crystal; symmetry; system; method; remark; magnetic moment [Bohr magnetons per atom]; experimental value
ScPtCoCu; Pmmm; -; r2SCAN; -; 0.24; -
Mn2PbAl; P4/mmm; constrained to the Mn2GaAl lattice; HLE17; -; 1.45; -
C26H12Br4FeO2S12; C2/c; -; rVV10; -; 0.09; -
O (oxygen); P4_2/mnm; 8 GPa; LDA; -; 0.86; -
CrFe2Pd; Fm-3m; -; LDA (VWN); "not the ground state; doubtful"; 0.66; -
Mn3NbAg8; P3m1; at 10 GPa; r2SCAN; -; 0.91; -
CrMoPt2Ni12; Cmmm; +3% shear strain between [001] and [010]; PBEsol; -; 0.06; -
FeNb2Se6; C2/m; -; r2SCAN+rVV10; -; 0.27; -
Co2Ag3; R-3m; -; PBEsol; -; 0.66; -
Hf2TaV3C4; P-3m1; -; r2SCAN; -; 0.27; -
NpPt; Cmcm; -; optB88-vdW; -; 1.93; -
TiMnPd6; P4/mmm; 10 GPa; OFR2; -; 0.53; -
GdSH; P4/nmm; 4 GPa; PBEsol; -; 2.34; -
Ni12AlAgCu2; P-1; (010) plane strained biaxially by +1.5%; HSE06; -; 0.64; -
Cr3Pt7; C2/m; -; r2SCAN; -; 0.90; Cr1.2Pt2.8 (alloy, Cu3Au type, Pm-3m): saturation moment per atom = 0.44 μB (300 K)
GeTiSe3; R-3; 1.5 GPa; HSE06+D3(BJ); doubtful: a missing or small moment may come from starting with too little spin, or none; 0.00; -
RhCo2Cu2Al; Imm2; -; HSEsol; -; 0.78; -
Mn2FeAl; Fm-3m; -; TM; not the ground state; 1.78; -
Na2AuCoO4; Pm; (100) plane strained biaxially by -2%; r2SCAN; -; 0.00; -
CoRhPtNi; Pmmm; -; OFR2; -; 1.00; -
Ti4CoHg3; P4/mmm; -; r2SCAN+rVV10; -; 0.64; -
CoPt3; P4/nmm; -; r2SCAN; -; 0.70; Co0.25Pt0.75 (Pm-3m): saturation moment per atom = 0.7 μB
LaIrSbO6; P-31m; -; HSE06; -; 0.11; -
Ba2Ni3O5; Immm; constrained to the Ba2Cu3O5 lattice; r2SCAN; doubtful: two programs disagree under PBEsol; 0.41; -
SrRuFeO6; P-31c; -3% biaxial strain in the (0001) plane; r2SCAN; -; 0.67; -
Fe2AgAl3; P4/mmm; -; LDA (VWN); -; 0.11; -
KVS2; R3m; -; PBEsol; -; 0.50; -
O'3-sodium nickel oxide; -; -; LDA+U; -; 0.25; -
Nb4W2CoAl; R-3m; -; PBEsol; -; 0.15; -
MoCrSb4; Cm; (001) plane strained biaxially by -1.2%; HSE06; -; 0.00; -
V2TiReS8; Pmm2; Pmm2 order with 57% unlike pairs; r2SCAN; -; 0.10; -
Ti3MnS6; R-3; -; mBEEF; -; 0.33; -